Calculated properties

Cs$_{2}$MgI$_{2}$Cl$_{2}$ [I4/mmm] by PBEsol+D3(BJ) → volume 33.8 Å3/atom
GeSi$_{6}$C [R3m], under an applied pressure of 10 GPa by PBEsol → volume 16.5 Å3/atom
Ti2IrNi3 [R-3m] by SOGGA11 → volume 13.9 Å3/atom
VSe [Pnma] by r2SCAN → volume 15.9 Å3/atom [experiment: VSe (P63/mmc): volume = 16.59 Å³/atom (diffraction)]